Calculated properties

At the r²SCAN level, tetragonal AgZnIn4 (P4/nbm) shows a net magnetic moment μ of 0.00 μB/atom.
At the r²SCAN level, Be3TeO6 (R-3) shows a net magnetic moment μ of 0.00 μB/atom.
In the lab, Fe0.5Pd0.5 (alloy, Fm-3m) shows a saturation moment per atom of 1.586 μB. At the r²SCAN level, tetragonal iron palladium (FePd) (I41/amd) shows a net magnetic moment μ of 1.76 μB/atom.
According to r²SCAN, Sc2WB6 (Pbam) has a net magnetic moment μ of 0.00 μB/atom.
According to r²SCAN, trigonal Sr3Ga2Ge4 (P31m) has a net magnetic moment μ of 0.00 μB/atom.
At the GGA-PBEsol level, Hf4CN3 (P3m1) shows a net magnetic moment μ of 0.00 μB/atom.
At the HSE level, cubic bismuth pyrotitanate (Bi2Ti2O7) (Fd-3m) shows a net magnetic moment μ of 0.00 μB/atom.
At the HSE06+D3 level, orthorhombic indium(II) sulfide shows a net magnetic moment μ of 0.00 μB/atom.
According to r2SCAN+U, Nb2VO6 (P42/mnm) has a net magnetic moment μ of 0.00 μB/atom.
At the r²SCAN level, rhombohedral Sc5As3Te2 (R-3m) shows a net magnetic moment μ of 0.00 μB/atom.
At the r2SCAN+D4 level, trigonal Sb4As2Te3 (P-3m1) shows a net magnetic moment μ of 0.00 μB/atom.
According to r²SCAN, cubic germanium(II) telluride has a net magnetic moment μ of 0.00 μB/atom.
At the r2SCAN+rVV10 level, monoclinic Fe3RuS8 (P2/m) shows a net magnetic moment μ of 0.00 μB/atom.
At the r2SCAN+U level, cubic Ra2U2O7 (Fd-3m) shows a net magnetic moment μ of 0.00 μB/atom.
At the r²SCAN level, trigonal Co4Al2O9 (P-3c1) shows a net magnetic moment μ of 0.00 μB/atom.
According to HSE, trigonal HgAl2Ge2O6 (P-31m) has a net magnetic moment μ of 0.00 μB/atom.
According to r²SCAN, tetragonal BaCr2P2 (I4/mmm) has a net magnetic moment μ of 0.00 μB/atom.
At the HSE level, tetragonal LiMg2AuAs2 (I-42d) shows a net magnetic moment μ of 0.00 μB/atom.
At the r2SCAN+rVV10 level, orthorhombic DyGaSb2 (C2221) (remark: 4f moments left out) shows a net magnetic moment μ of 0.00 μB/atom.
At the r2SCAN+rVV10 level, monoclinic CuNOF4 (P21/m) shows a net magnetic moment μ of 0.00 μB/atom.
According to GGA-PBEsol, tetragonal TiBe2Si2 (I4/mmm) has a net magnetic moment μ of 0.00 μB/atom.
At the r²SCAN level, tetragonal Hf4TaN5 (I4/m) shows a net magnetic moment μ of 0.00 μB/atom.
At the r²SCAN level, rhombohedral aluminium arsenite (AlAsO3) (R-3) shows a net magnetic moment μ of 0.00 μB/atom.
According to r2SCAN+U, KFe(SeO3)2 (P-3m1) has a net magnetic moment μ of 0.00 μB/atom.
At the r²SCAN level, TiO (P-62m) shows a net magnetic moment μ of 0.00 μB/atom.
According to r²SCAN, La2Bi2Ti2O3 (I4/mmm) has a net magnetic moment μ of 0.00 μB/atom.
According to HSE, tetragonal LiCu3H4 (I-42m) has a net magnetic moment μ of 0.00 μB/atom.
At the r2SCAN+rVV10 level, orthorhombic K3AgAl4O8 (P212121) shows a net magnetic moment μ of 0.00 μB/atom.
At the r²SCAN level, Li5Zn2Ni3In5O15 (Cmcm) shows a net magnetic moment μ of 0.00 μB/atom.
According to r²SCAN, tetragonal TlCuS (P4/nmm) has a net magnetic moment μ of 0.00 μB/atom.
According to r2SCAN+rVV10, monoclinic Na2PO3 (C2/m) has a net magnetic moment μ of 0.00 μB/atom.
At the HSEsol level, wurtzite MgS (P63mc) shows a net magnetic moment μ of 0.00 μB/atom.